Q: What does HSE06 give for Ti₆O [P-31m] (uniaxial strain ∥ [0001]: +2.4%) (remark: without LO-TO splitting)?
A: The maximum zone-center phonon frequency (no LO-TO splitting) is 494 cm^-1.

Q: What does PBEsol give for La₆InPb₃ [Pmm2] (remark: without LO-TO splitting)?
A: The maximum zone-center phonon frequency (no LO-TO splitting) is 134 cm^-1.

Experimentally, HfSe3 (P21/m) has a highest zone-centre phonon of 296 cm⁻¹ (Ag diatomic Se-Se stretch, Raman).
Task: estimate the rVV10 result for HfSe₃ [P2₁/m] (remark: without LO-TO splitting).
Answer: maximum zone-center phonon frequency (no LO-TO splitting) 259 cm^-1

Task: estimate the r2SCAN result for CsHgInBr₆ [P312] (remark: without LO-TO splitting).
Answer: maximum zone-center phonon frequency (no LO-TO splitting) 181 cm^-1

Q: What does r2SCAN give for MgBeSe₂ [Cm] (remark: without LO-TO splitting)?
A: The maximum zone-center phonon frequency (no LO-TO splitting) is 502 cm^-1.

Task: estimate the PBEsol result for LaHg₃Al [I4mm] (ε_biax = -0.5% in the (001) plane) (remark: without LO-TO splitting).
Answer: maximum zone-center phonon frequency (no LO-TO splitting) 310 cm^-1

Q: What does r2SCAN give for LaNiAl₃ [I-4m2] (constrained to the LaNiGa₃ lattice) (remark: without LO-TO splitting)?
A: The maximum zone-center phonon frequency (no LO-TO splitting) is 427 cm^-1.

Q: What does PBEsol give for Pb2CdSSe2 [Imm2] (remark: without LO-TO splitting)?
A: The maximum zone-center phonon frequency (no LO-TO splitting) is 190 cm^-1.

Measurements on Rb2SiH6 (Fm-3m) find a highest zone-centre phonon of 1742 cm⁻¹ (powder, Raman).
Task: estimate the PET-OMAD-S (machine-learned potential) result for Rb₂SiH₆ [Fm-3m] (remark: without LO-TO splitting).
Answer: maximum zone-center phonon frequency (no LO-TO splitting) 1734 cm^-1

Task: estimate the PBEsol result for Ga₂S₂Se [Cc] (ε_biax = -1% in the (001) plane) (remark: without LO-TO splitting).
Answer: maximum zone-center phonon frequency (no LO-TO splitting) 388 cm^-1

Task: estimate the r2SCAN+D3(BJ)-ATM result for ilmenite-type ZnTiO₃ [R-3] (+2.4% biaxial (0001) strain at constant perpendicular cell length) (remark: without LO-TO splitting).
Answer: maximum zone-center phonon frequency (no LO-TO splitting) 669 cm^-1

Q: What does PBEsol give for Zr₄CuZn [P4/mmm] (remark: without LO-TO splitting)?
A: The maximum zone-center phonon frequency (no LO-TO splitting) is 206 cm^-1.